Benchmark for C16H8F8I4S2 (P-1)

Volume: calculated: r2SCAN+rVV10 14.26 Å³/atom | measured: 15.08 Å³/atom (293 K, diffraction)